Compound & Symmetry & System & Method & Remark & Volume per atom [Å3/atom] & experimental value \\
\hline
zinc-blende tin carbide & F$\bar{4}$3m, No. 216 & - & r2SCAN meta-GGA & - & 16.1 & - \\
RbLiTaNbO6 & R3m & - & DFT (PBEsol) & - & 12.8 & - \\
MnZnSb$_2$O$_7$ & C2, No. 5 & -0.8% [010] uniaxial strain & DFT (PBE) & - & 14.9 & - \\
MgScGaO$_4$ & R3m, No. 160 & +1.5% equibiaxial strain in (0001) & r2SCAN meta-GGA & - & 11.5 & - \\
CdHgMn2S4 & P3m1 & - & PET-OMat-S (machine-learned potential) & not the ground state & 24.4 & - \\
Cs$_2$CuNbSe$_4$ & Fddd, No. 70 & external pressure of 0.5 GPa & DFT (PBEsol) & - & 31.6 & Cs2CuNbSe4 (Fddd) at ambient pressure: volume 33.39 Å³/atom (293 K, diffraction) \\
Fe$_6$GaSn & P$\bar{6}$m2, No. 187 & ferromagnetic (0001) sheets with alternating magnetization & DFT (PBEsol) & - & 12.3 & - \\
AlB$_3$N$_4$ & Amm2, No. 38 & external pressure of 1 GPa & GFN1-xTB (tight binding) & doubtful: it relaxed to a cell whose proportions differ from the given one's by over 8% & 11.1 & - \\
La$_5$ScO$_9$ & R3, No. 146 & - & SevenNet-l3i5+D3(BJ) (machine-learned potential) & - & 15.7 & - \\
ordered Si$_{0.5}$Ge$_{0.5}$ & R3m, No. 160 & - & PET-MAD-S 1.6 (machine-learned potential) & - & 21.4 & - \\
NbCo$_2$ & P6$_3$/mmc, No. 194 & - & DFT (PBEsol) & - & 12.3 & NbCo2 (Fd-3m): volume 12.95 Å³/atom (diffraction) \\
AuCuNiSn & Pmm2 & - & PET-OMat-S (machine-learned potential) & - & 15.7 & - \\
InGa$_2$AlP$_4$ & Pm, No. 6 & - & GFN1-xTB (tight binding) & - & 22.9 & - \\
GaAlN2 & R3m & +3% biaxial strain in the (0001) plane & PW91 & - & 11.9 & - \\
ordered W$_{0.5}$Mo$_{0.5}$N & P$\bar{3}$m1, No. 164 & - & PET-OMAD-S (machine-learned potential) & - & 9.9 & - \\
Sc$_2$InN$_3$ & C2/m, No. 12 & ordered, space group C2/m, 50% unlike pairs & DFT (PBEsol) & - & 11.7 & - \\